At the DFT (r2SCAN) level, orthorhombic MnFe2 in Cmcm (-2.4% biaxial strain parallel to (100)) shows a volume of 9.7 Å³/atom.

According to DFT (PBEsol), trigonal Os3As2 in P-3m1 has an energy of formation of 0.48 eV/atom.

According to revTPSS, tetragonal Sr2Rh2GeSi in P4mm (remark: doubtful: it includes the strain energy of another functional's geometry) has an energy of formation of -0.75 eV/atom.

At the mBEEF level, trigonal V2SiMoC4 in P3m1 shows a volume of 11.5 Å³/atom.

At the r2SCAN+SOC level, trigonal BaLaPd2P2 in P-3m1 shows a density of states within about 0.2 eV of the Fermi level of 0.247 states/eV per atom.

According to hybrid DFT (HSE06), trigonal CdTiTeO6 in P312 has a density of 5.734 g/cm³, a mean distance to the nearest neighbour of 1.969 Å, a lattice constant a of 5.145 Å, a lattice constant c of 4.849 Å and a mean distance from the Ti site to its 6 nearest neighbours of 1.957 Å.

According to rev-vdW-DF2, rhombohedral COSe in R3m has a volume of 22.8 Å³/atom.

At the r2SCAN+rVV10+SOC level, rhombohedral GeBi2Te4 in R3m shows a volume of 33.0 Å³/atom. As measured, GeBi2Te4 (R-3m) has a volume of 29.61 Å³/atom (diffraction).

According to hybrid DFT (HSE06), orthorhombic TiRu2IrAl2 in Cmmm has an energy of formation of -1.09 eV/atom.

According to PET-MAD-S 1.6 (machine-learned potential), WTaRu6 in P-6m2 has an energy of formation of -0.17 eV/atom.

According to DFT (r2SCAN), wurtzite MgO has a density of 2.853 g/cm³, a mean distance to the nearest neighbour of 1.968 Å, a lattice constant a of 3.285 Å, a lattice constant c of 5.022 Å and a mean distance from Mg to its 4 nearest neighbours of 1.972 Å. As measured, MgO (periclase, Fm-3m) has a density of 3.6 g/cm³ (specific gravity).

At the DFT-LDA level, tetragonal ZrTi2AgN in P4/mmm shows a calculated band gap of 0.00 eV.

According to DFT (PBEsol), orthorhombic BeCd3Se2Te2 in Fmm2 (remark: doubtful) has a mean electronic relative permittivity of 8.208 and a long-wavelength refractive index (mean over directions) of 2.865.

At the r2SCAN+rVV10 level, rhombohedral WMoTe4 in R3m shows a lattice constant a of 3.544 Å, a lattice constant c of 42.79 Å, a density of 8.455 g/cm³ and a mean distance to the nearest neighbour of 2.722 Å.

According to hybrid DFT (HSE06), Ga3Al2BAs6 in P3m1 has a volume of 21.4 Å³/atom.

At the MGGAC level, monoclinic AuBO2 in Cc shows a calculated smallest direct gap of 1.644 eV.